We ran optB88-vdW on Cd4SSeTe2 (R3m) and found that its theoretical band gap is 0.00 eV. When BaZnO2 (Cmcm) is calculated with HSE06, the theoretical band gap is 3.85 eV. We ran SCAN+rVV10 on ZnS (R3m) and found that its theoretical band gap is 2.57 eV. Measurements on ZnS (zincblende, F-43m) find a band gap of 3.7 eV (300 K). When MnFe2Al3 (P4/mmm) (at 12 GPa) is calculated with HSE06, the theoretical band gap is 0.00 eV. When Heusler TiFe2Sn ([001], [110] shear strain component = +5.4%) is calculated with PBEsol, the theoretical band gap is 0.00 eV. We ran HSE06 on Sc3ZnC (Pm-3m) and found that its theoretical band gap is 0.00 eV. When alpha-tellurium(IV) oxide (P41212) is calculated with PBEsol, the theoretical band gap is 2.86 eV. When it is measured, the band gap is 3.58 eV (powder, 295 K, diffuse reflectance). We ran CAM-B3LYP on Cd3HgZn2Te6 (P3m1) and found that its theoretical band gap is 3.35 eV. We ran GW (G₀W₀@PBEsol) on ordered Rb0.5K1.5ZnAsH (Pm) (uniaxial strain ∥ [001]: -3.6%) and found that its theoretical band gap is 2.45 eV. When Pd2AgAu (P2/m) is calculated with HISS, the theoretical band gap is 0.00 eV. When Co4SbAs3S4 (P1) is calculated with r2SCAN+rVV10, the theoretical band gap is 0.92 eV. We ran PBEsol on ordered In0.5Al0.5P0.75Sb0.25 (Cm) (in the In2Al2As3Sb lattice) and found that its theoretical band gap is 0.35 eV. When CrCo2Al (Fm-3m) (+1% biaxial strain in the (001) plane) is calculated with LDA, the theoretical band gap is 0.00 eV. As measured, unstrained CrCo2Al (L2_1, Fm-3m) has a band gap of 0 eV (metallic, no gap). We ran MS-PBEl on cubic barium lead oxide and found that its theoretical band gap is 0.00 eV. We ran rVV10 on Sc2CF2 (R-3m) (ε_biax = +2.25% in the (0001) plane) and found that its theoretical band gap is 1.07 eV. When ordered Ta0.5Nb1.5CAs (P3m1) is calculated with HSE06, the theoretical band gap is 0.00 eV. When cadmium monosulfide (R3m) is calculated with DD-RSH-CAM, the theoretical band gap is 2.70 eV. As measured, CdS (greenockite, P63mc) has a band gap of 2.4 eV. We ran PBEsol on AgIrS2 (R-3m) and found that its theoretical band gap is 0.20 eV. We ran PBEsol+DMFT on AuCoS2 (P63/mmc) and found that its theoretical band gap is 0.00 eV. When KYSe2 (C2/m) is calculated with HSE06, the theoretical band gap is 2.88 eV. When A15 V3Au is calculated with PBEsol+SOC, the theoretical band gap is 0.00 eV. In experiments on V3Au (Pm-3n), the band gap is 0 eV (A15, a metal, no gap). We ran r2SCAN+SOC on Ag2ZnSiS2Se2 (C2) and found that its theoretical band gap is 1.23 eV. We ran PBEsol on Ga3AlP2As2 (P3m1) and found that its theoretical band gap is 0.99 eV. When lanthanum oxytelluride (I4/mmm) is calculated with PBEsol, the theoretical band gap is 2.01 eV. We ran LDA on Al2Ga2SbAs3 (Pmm2) (+0.75% biaxial strain in the (001) plane) and found that its theoretical band gap is 0.50 eV. When ordered Mg0.5Hg0.5S (Pmc21) is calculated with r2SCANh, the theoretical band gap is 2.20 eV. When CaLa2Te3 (P-3m1) ([0001], [1-100] shear strain component = +5.4%) is calculated with HSE03, the theoretical band gap is 0.00 eV. When CrVO4-type indium orthovanadate ([010], [001] shear strain component = +1.5%) is calculated with GW (G₀W₀@r2SCAN), the theoretical band gap is 5.38 eV. We ran r2SCAN+rVV10 on SrPb2O2I2 (C2/m) and found that its theoretical band gap is 2.78 eV. We ran LDA on CuTlGeS4 (I-4) and found that its theoretical band gap is 0.60 eV. When CdZnSn2SbP3 (P1) (at 8 GPa) is calculated with HSE06, the theoretical band gap is 1.25 eV. We ran DD-RSH-CAM on SICl (P1) (in the SeICl lattice) and found that its theoretical band gap is 3.23 eV.